Computed values

Calculations on Sc₃Al₃WO₁₂ (R3) with GW (G₀W₀@r2SCAN) yield a computed minimum direct band gap of 5.494 eV.

With LDA, we obtain for C18H10Cl2O2S2 (P-1) (at 4.5 GPa) a computed minimum direct band gap of 1.093 eV. Experiment gives C18H10Cl2O2S2 (P-1) at ambient pressure an optical gap of 2.08 eV (295 K, optical spectroscopy).